Simulation summary

Within optB88-vdW, Ir2NiSi6 [I4/mmm] (remark: without LO-TO splitting) is found to have a top optical phonon of 385 cm⁻¹. Within PET-MAD-S 1.6 (machine-learned potential), K2TaNbO6 [P4/mmm] (+1% biaxial strain in the (110) plane) (remark: without LO-TO splitting) is found to have a top optical phonon of 705 cm⁻¹. CaF2-type CoSi2 (+1.6% biaxial strain in the (001) plane) was studied in DFT (r2SCAN) (remark: without LO-TO splitting), where its top optical phonon equals 358 cm⁻¹. MnSe [P63/mmc] (+1% uniaxial strain along [0001], other dimensions held) was studied in PET-OMat-S (machine-learned potential) (remark: without LO-TO splitting), where its top optical phonon equals 186 cm⁻¹. Within DFT (PBEsol), CaAuAs [P63/mmc] (+2% biaxial strain in the (10-10) plane, other dimensions held) (remark: without LO-TO splitting) is found to have a top optical phonon of 201 cm⁻¹. LaH3 [Fm-3m] (+1% uniaxial strain along [110]) was studied in MACE-MPA-0 (machine-learned potential) (remark: without LO-TO splitting), where its top optical phonon equals 961 cm⁻¹. GeSn2N4 [Pm] was studied in PET-OMat-S (machine-learned potential) (remark: without LO-TO splitting), where its top optical phonon equals 796 cm⁻¹. Nb2CN [Pmm2] (+2% biaxial strain in the (100) plane) was studied in SevenNet-l3i5 (machine-learned potential) (remark: without LO-TO splitting), where its top optical phonon equals 573 cm⁻¹. ordered Hg0.5Zn0.5Te [P3m1] was studied in SevenNet-0 (machine-learned potential) (remark: without LO-TO splitting), where its top optical phonon equals 143 cm⁻¹. Within SevenNet-0+D3(BJ) (machine-learned potential), MgZnIr4O8 [F-43m] (remark: without LO-TO splitting) is found to have a top optical phonon of 535 cm⁻¹. rock-salt TiN was studied in PET-MAD-S 1.6 (machine-learned potential) (remark: without LO-TO splitting), where its top optical phonon equals 535 cm⁻¹. Within vdW-DF-cx, AgCo2 [P-3m1] (remark: without LO-TO splitting) is found to have a top optical phonon of 290 cm⁻¹. Within MACE-MPA-0 (machine-learned potential), Sr2TaSnO6 [P4/mmm] (remark: without LO-TO splitting) is found to have a top optical phonon of 562 cm⁻¹. OsAl2 [I4/mmm] was studied in PET-OMAD-S (machine-learned potential) (remark: without LO-TO splitting), where its top optical phonon equals 447 cm⁻¹. Within PET-OMAD-S (machine-learned potential), ordered Cd0.5Zn0.5Te [R3m] (remark: without LO-TO splitting) is found to have a top optical phonon of 178 cm⁻¹. Within DFT (PBE), 2H-BaMnO3 [P63/mmc] (remark: without LO-TO splitting) is found to have a top optical phonon of 641 cm⁻¹. As measured, it has a highest zone-centre phonon of 653 cm⁻¹ (295 K, far-infrared ellipsometry). ordered BaSe0.5S0.5 [P4/mmm] (+1.2% biaxial strain in the (001) plane) was studied in DFT (PBEsol) (remark: without LO-TO splitting), where its top optical phonon equals 152 cm⁻¹. Ru2Cu [Fm-3m] was studied in DFT (PBEsol) (remark: without LO-TO splitting), where its top optical phonon equals 304 cm⁻¹. zinc-blende GaN (at 1.5 GPa) was studied in LAK (remark: without LO-TO splitting), where its top optical phonon equals 556 cm⁻¹. Experiment gives GaN (F-43m) at ambient pressure a highest zone-centre phonon of 552 cm⁻¹. Ga3PSb2 [Imm2] was studied in DFT (PBE) (remark: without LO-TO splitting), where its top optical phonon equals 330 cm⁻¹. Within DFT (PBEsol), ordered In0.5Ga0.5P [P3m1] (-2.4% biaxial strain in the (0001) plane) (remark: without LO-TO splitting) is found to have a top optical phonon of 363 cm⁻¹. Experiment gives unstrained In0.5Ga0.5P (alloy, F-43m) a highest zone-centre phonon of 372 cm⁻¹ (infrared transmission). Within rSCAN, fluorite-type MgF2 (-2% uniaxial strain along [110]) (remark: without LO-TO splitting) is found to have a top optical phonon of 420 cm⁻¹. Experimentally, unstrained MgF2 (P42/mnm) has a highest zone-centre phonon of 515 cm⁻¹ (polarized Raman scattering at room temperature). ZrTaSiGe [Pmm2] was studied in PET-OMat-S (machine-learned potential) (remark: without LO-TO splitting), where its top optical phonon equals 345 cm⁻¹. hcp Cd [P63/mmc] was studied in PET-MAD-S 1.6 (machine-learned potential) (remark: doubtful: it relaxed to a cell whose proportions differ from the given one's by over 8%; without LO-TO splitting), where its top optical phonon equals 88 cm⁻¹.